[MS2] hexagonal close-packed Ru, +1% uniaxial strain along [1-100]: calculated band gap = 0.00 eV; vs experiment: unstrained Ru (P63/mmc): band gap = 0 eV (a metal, no gap)
[WC] ScPtSn (P6₃mc): calculated band gap = 0.00 eV
[DFT-HSE06] Ti₂W₃C₂N₃ (P3m1): calculated band gap = 0.00 eV
[DFT-PBEsol] Ca2Li3Ga (Cm), on the lattice of Ca2Au3Ga: calculated band gap = 0.00 eV
[DFT-r2SCAN] Sr₂CuGe (Amm2): calculated band gap = 0.00 eV
[optPBE-vdW] Ta₃Cr (P4/mmm): calculated band gap = 0.00 eV
[GW (G₀W₀@r2SCAN)] SbNTe (P2₁/c): calculated band gap = 1.49 eV
[N12-SX] ZnRuAs (P-62m): calculated band gap = 0.00 eV
[DFT (LDA)] TiBrCl₂ (P1): calculated band gap = 0.00 eV
[optPBE-vdW] Y₂PdAg (P4/mmm), -2% biaxial strain in the (110) plane: calculated band gap = 0.00 eV
[DFT-HSE06] LiGaSe₂ (P-4m2), on the lattice of LiGaS2: calculated band gap = 2.88 eV; vs experiment: unstrained LiGaSe2 (Pna21): band gap = 3.34 eV (single crystal, 298 K)
[DFT-HSE06] BaSr3O4 (Pm-3m): calculated band gap = 3.93 eV
[HSE06+D3(BJ)] BiSbSe3 (Pmn21): calculated band gap = 1.25 eV
[PBEsol0] Ga2BrCl (Amm2): calculated band gap = 1.48 eV
[HISS] BaIr₂As₂ (I4/mmm): calculated band gap = 0.00 eV
[DFT-HSE06] CsHF (C2/m): calculated band gap = 7.36 eV
[DFT-HSE06] TeO3 (R-3c), -3% biaxial strain in the (11-20) plane: calculated band gap = 3.29 eV; vs experiment: unstrained TeO3 (VF3-type rhombohedral (phase I, beta-TeO3), R-3c): band gap = 3.25 eV (powder)
[DFT (LDA)] MoRu2IrAl2 (I4mm): calculated band gap = 0.00 eV
[DFT-r2SCAN] LaZrPd₂Sb₂ (P-3m1): calculated band gap = 0.00 eV
[DFT-r2SCAN] B3AlP3As (Amm2): calculated band gap = 0.17 eV
[HISS] ordered Sn₀.₁₂₅Ge₀.₆₂₅Si₀.₂₅ (Amm2): calculated band gap = 0.58 eV
[DFT-r2SCAN] ordered AuBr₀.₅I₀.₅ (P-42₁m), -0.5% uniaxial strain along [110]: calculated band gap = 1.85 eV
[SCAN] LuAgF₄ (P4/mmm): calculated band gap = 2.84 eV
[DFT-HSE06] YHOSe (P2₁/m): calculated band gap = 3.07 eV